Computed values

Crystal  Symmetry  Case  expt.  Method  Remark  E_form [eV atom⁻¹]
aluminum nitride  P63/mmc, hexagonal  -  AlN (P63mc): formation enthalpy -318 kJ/mol (298 K, Kubaschewski thermochemical tables)  PET-OMAD-S (machine-learned potential)  doubtful: it includes the strain energy of another functional's geometry  -0.91
TaNbP2  Imm2, orthorhombic  -  -  DFT (PBE)  -  -0.99
NaLiNb2O6  R3, rhombohedral  -  -  PBE+D2  doubtful: it includes the strain energy of another functional's geometry  -2.64
In2GaAlN4  Aem2, orthorhombic  -  -  PET-OMat-S (machine-learned potential)  -  -0.44
Sc3GaO6  R32  R32 order with 50% unlike pairs  -  SevenNet-0 (machine-learned potential)  -  -3.12
HfVN2  P-6m2  -  -  DFT (PBEsol)  -  -1.46
Hg6S5Se  P3m1, trigonal  -  -  WC  -  -0.20
CoCu  Pm-3m, cubic  -  -  SCAN  doubtful: it includes the strain energy of another functional's geometry  0.30
NaKNbSe2  P3m1, trigonal  -  -  DFT (PBEsol)  doubtful: it includes the strain energy of another functional's geometry  -0.64
Ge4Si  I-4m2, tetragonal  -  -  MS2  -  0.02
LaLuSc2O6  I-42m, tetragonal  -  -  DFT-LDA  doubtful: it includes the strain energy of another functional's geometry  -3.78
yttrium orthoaluminate  R-3c, rhombohedral  -  YAlO3 (perovskite, Pnma): formation enthalpy -1813.4 kJ/mol (298 K)  DFT (PBE)  doubtful: it includes the strain energy of another functional's geometry  -3.26
CaGeSn2O6  P4/mmm  -  -  MS2  -  -1.75
ZnO  F-43m  -  ZnO (P63mc): formation enthalpy -348.28 kJ/mol (298.15 K)  revPBE  -  -1.42
TaRuCo2  P4/mmm, tetragonal  -  -  r2SCAN+rVV10  -  -0.11
Ti3Sn  Pm-3m  -  -  PET-MAD-S 1.6 (machine-learned potential)  -  -0.32
Ga5AlN6  R3  -  -  DFT-LDA  doubtful: it includes the strain energy of another functional's geometry  -0.97
LaSi2TaO8  I-4m2, tetragonal  -  -  MACE-MPA-0 (machine-learned potential)  -  -3.02
YAlSc8Ga2N12  C2/m  -  -  DFT (PBEsol)  -  -1.60
In4Ga3Sb7  R3m, rhombohedral  -  -  PET-OMat-S (machine-learned potential)  -  -0.11
Nb2WReS8  P3m1, trigonal  -  -  PBE+D3(BJ)  -  -0.93
Cs2LiLuCl6  R-3m, rhombohedral  -  -  DFT-LDA  -  -2.34
Pb3Sn3STe5  Pmmm  -  -  LDA+SOC  doubtful: it includes the strain energy of another functional's geometry  -0.28
LiAgCl2  P4/mmm, tetragonal  -  -  WC  doubtful: it includes the strain energy of another functional's geometry  -1.12